Computed values

At the DFT-PBEsol level, Sr2GeO4 (strontium orthogermanate) [I4/mmm, no. 139] shows an absorption edge at α = 10 μm⁻¹ of 4.015 eV, a reflectance (589 nm) of 12.71 %, a refractive index at 589 nm of 2.108, an extinction coefficient at 589 nm of 0.000, a refractive index at 193 nm of 2.432 and an extinction coefficient at 193 nm of 0.883.

At the DFT-r2SCAN level, hexagonal dipalladium silicide (-1.5% strain applied along the [11-20] axis) shows a calculated energy gap of 0.00 eV. In the lab, unstrained Pd2Si (P-62m) shows a band gap of 0 eV (a metal, no gap).

At the DFT-r2SCAN level, La4Fe4AlGa [C2, no. 5] (remark: doubtful) shows a heat of formation of 0.00 eV/atom.

At the DFT-PBEsol level, MgPb4S5 [R-3m] (-0.5% uniaxial strain along [11-20]) shows an atomic volume of 24.0 Å³/atom.

According to DFT-r2SCAN, ScMnBr5 [C2/c, no. 15] (remark: without LO-TO splitting) has a highest Γ-point phonon frequency of 258 cm^-1.

According to DD-RSH-CAM, C52H32N6 [P-1, no. 2] has a calculated direct gap E_g,dir of 3.797 eV.

According to DFT-r2SCAN, TaRuN [P4/nmm] has a heat of formation of -0.69 eV/atom.

At the DFT-PBEsol level, AgCd2GaTe4 [Pm, no. 6] shows an atomic volume of 32.1 Å³/atom.

At the PET-OMat-S (machine-learned potential) level, Al4Ru5 [I4/mmm] shows a stiffness matrix element C44 of 31.11 GPa, a ν (Hill average) of 0.323, a speed of sound (longitudinal, polycrystalline) of 5.460 km s⁻¹, a v_t (polycrystal) of 2.793 km s⁻¹ and a Debye temperature (elastic) of 380.8 K.

According to r2SCAN+SOC, Sc4AsTeSe3 [P1] (P1 order) (remark: doubtful: it includes the strain energy of another functional's geometry) has a heat of formation of -1.70 eV/atom.

At the PBEsol+DMFT level, Sr4Ni3As [Pmm2] shows a maximum PM-phase persistent d-shell moment of 0.115 μ_B, a largest instantaneous d-electron local moment of 0.916 μ_B and a quasiparticle mass enhancement of 1.337.

According to PBEsol+SOC, Hf2SnV2Te10 [P-3m1, no. 164] has a D(E) averaged from about 0.4 eV below to about 0.4 eV above E_F of 0.610 states/eV per atom, a largest single-site spin moment (m_max) of 1.525 μ_B and a maximum on-site orbital magnetic moment (absolute value) of 0.035 μ_B.

According to r2SCAN-L, Zr3Ti3Sn2Ge [P-62m] (remark: doubtful: it includes the strain energy of another functional's geometry) has a heat of formation of -0.58 eV/atom.

According to DFT-HSE06, BaAsF [Cmcm, no. 63] has a calculated energy gap of 0.00 eV.

At the AM05 level, Ti3PbO [Pm-3m] shows a magnetization M of 0.39 μ_B/atom.

At the PET-OMAD-S (machine-learned potential) level, Cu6InSn [P-6m2, no. 187] shows a heat of formation of -0.02 eV/atom.

At the PBEsol+DMFT level, Hf4Fe4Co2Rh2AlIn3 [Fmm2] shows a maximum PM-phase persistent d-shell moment of 0.307 μ_B, a largest instantaneous d-electron local moment of 1.733 μ_B and a quasiparticle mass enhancement of 1.624.

According to PET-OMAD-S+D3(BJ) (machine-learned potential), beta-divanadium pentoxide ((001) in-plane biaxial strain of +2%) has an atomic volume of 11.2 Å³/atom. In the lab, unstrained V2O5 (Pmmn) shows a volume of 12.91 Å³/atom (diffraction).

According to MACE-MPA-0 (machine-learned potential), K2CuTlF6 [Fm-3m, no. 225] has an atomic volume of 17.0 Å³/atom.

At the vdW-DF3-opt1 level, Al4GaSb5 [I-4, no. 82] shows a harmonic mean of the directional hole effective masses of 0.136 m_0.

According to DFT-PBEsol, MnGa2Al6 [P-62m, no. 189] has a shear modulus (VRH average) of 45.38 GPa, an isotropic Young's modulus in the Voigt–Reuss–Hill (VRH) scheme of 116.9 GPa, a stiffness matrix element C11 of 182.8 GPa, a stiffness matrix element C12 of 67.02 GPa, a stiffness matrix element C13 of 51.26 GPa and a stiffness matrix element C33 of 135.3 GPa.

At the DFT-HSE06 level, Nb3GaC2 [P6_3/mmc, no. 194] shows a wavenumber of the lowest-lying optical phonon at the Brillouin zone centre (negative if imaginary) of 64.12 cm^-1.

According to DFT-r2SCAN, La2Y3ScS9 [P3m1, no. 156] has a harmonic mean of the directional hole effective masses of 0.653 m_0.

According to rev-vdW-DF2, WS2 (tungsten(IV) sulfide) [P-6m2, no. 187] has an atomic volume of 19.7 Å³/atom. As measured, WS2 (R3m) has a volume of 17.74 Å³/atom (diffraction).

According to MACE-MPA-0 (machine-learned potential), ScTiPbN [P63mc] has an atomic volume of 16.5 Å³/atom.

At the SevenNet-l3i5 (machine-learned potential) level, MgY2SiSe6 [R-3, no. 148] shows a wavenumber of the lowest-lying optical phonon at the Brillouin zone centre (negative if imaginary) of 66.83 cm^-1.

At the DFT-PBEsol level, CaLi4Sb2 [R-3m, no. 166] shows a heat of formation of -0.78 eV/atom.

At the rev-vdW-DF2 level, Sn2Hg2SeTe3 [P3m1, no. 156] shows a heat of formation of 0.00 eV/atom.

According to DFT-HSE06, WIr [Cmmm, no. 65] (sheared by +4.5% between the [001] and [100] axes) has a D(E) averaged from about 0.2 eV below to about 0.2 eV above E_F of 0.529 states/eV per atom, an average v_F of 4.854 10⁵ m/s, a total energy per atom referenced to zero strain of 18.24 meV/atom and a τ of 8.623 GPa.

At the HSE06+D3 level, HfSn4Se10 [P-3m1] shows a calculated direct gap E_g,dir of 1.716 eV.

According to BLYP, SiC [P-4m2] (-0.5% biaxial strain in the (001) plane) has a D(E) averaged from about 0.2 eV below to about 0.2 eV above E_F of 0.259 states/eV per atom.

According to DFT-PBEsol, Ni8N [Fm-3m, no. 225] has a heat of formation of 0.01 eV/atom.